Simulation summary

formula  space group  theory  result  experiment
Ba<sub>2</sub>CaMgSn<sub>2</sub>  P-4m2, no. 115  r²SCAN  ΔE<sub>f</sub> -0.76 eV atom⁻¹  -
thallium monoiodide (TlI)  Fd-3m, no. 227  r²SCAN+rVV10  V/N 36.9 Å^3/atom  TlI (Pm-3m): volume 36.99 Å³/atom (diffraction)
manganese(II) carbodiimide (MnCN<sub>2</sub>)  R-3m, no. 166  HSE06  maximum local magnetic moment 4.29 μB; μ<sub>0M</sub> 0.00 T; magnetic energy difference ΔE = E<sub>other</sub> − E<sub>FM</sub> (lowest-energy other order) -40 meV per magnetic atom  -
MnFe<sub>2</sub>S<sub>4</sub>  Fd-3m, no. 227  r²SCAN+rVV10  ΔE<sub>f</sub> -0.66 eV atom⁻¹  -
HfZnGa<sub>3</sub>  P4/mmm, no. 123  GGA-PBE  magnetic moment 0.00 μB/atom  -
cubic Cs₂ThBr₆  Fm-3m, no. 225  r²SCAN+rVV10  crystal density 4.73 g cm⁻³; formation energy with respect to competing phases -70 meV atom⁻¹; cohesive energy of the solid 3.95 eV atom⁻¹  -
La<sub>5</sub>Mg<sub>3</sub>  Cmmm, no. 65  GGA-PBE  K<sub>0</sub> 31 GPa  -
NiOsSi  P-62m  r²SCAN  magnetic moment 0.00 μB/atom  -